Simulation summary

According to HSE06 hybrid DFT, NaLaMgH6 (space group P3, #143) has a calculated least direct gap of 4.39 eV.
At the HSE06 hybrid DFT level, K2Sn2S5 (space group C2/c, #15) shows a calculated least direct gap of 2.61 eV.
According to HSE06 hybrid DFT, CaSi7P10 (space group P1) has a calculated least direct gap of 1.70 eV.
At the HSE06 hybrid DFT level, K4Hf5O12 (space group P-3m1) shows a calculated least direct gap of 4.73 eV.
According to HSE06 hybrid DFT, ZnBeO2 (space group Pmc21) has a calculated least direct gap of 4.43 eV.
At the HSE06 hybrid DFT level, MgGaAlS4 (space group I-4) shows a calculated least direct gap of 4.32 eV.
According to HSE06 hybrid DFT, Ag2MgScF7 (space group Imm2) has a calculated least direct gap of 4.20 eV.
At the HSE06 hybrid DFT level, alpha-germanium monotelluride shows a calculated least direct gap of 0.98 eV and a calculated band gap with spin-orbit coupling of 0.70 eV. In experiments on it, the band gap is 0.6 eV (distorted rock salt).
At the r2SCAN0 level, NaBaAs3O9·3H2O (space group P-1, #2) shows a calculated least direct gap of 7.00 eV, a density of 3.26 g/cm³ and an energy above competing phases of 32 meV/atom.
At the HSE06 hybrid DFT level, TlPaO3 (space group Pm-3m, #221) shows a calculated least direct gap of 4.20 eV.
According to HSE06 hybrid DFT, Sr2ScRuO6 (space group C2/m) has a calculated least direct gap of 2.28 eV, a density of 5.52 g/cm³ and an energy above competing phases of -54 meV/atom.
At the HSE06 hybrid DFT level, MgCr3VS8 (space group R3m, #160) shows a calculated least direct gap of 1.13 eV.
According to HSE06 hybrid DFT, Sn4TeSe3 (space group Pm, #6) has a calculated least direct gap of 1.20 eV and a calculated band gap with spin-orbit coupling of 0.76 eV.
According to HSE06 hybrid DFT, BaGa2Te4 (space group I422, #97) has a calculated least direct gap of 1.54 eV and a calculated band gap with spin-orbit coupling of 0.89 eV.
At the HSE06 hybrid DFT level, Rb5Au2Bi (space group I4/mcm, #140) shows a calculated least direct gap of 0.25 eV and a calculated band gap with spin-orbit coupling of 0.00 eV.
At the HSE06 hybrid DFT level, lithium niobite (space group P6_3/mmc, #194) shows a calculated least direct gap of 2.44 eV, a density of 5.81 g/cm³ and an energy above competing phases of -118 meV/atom.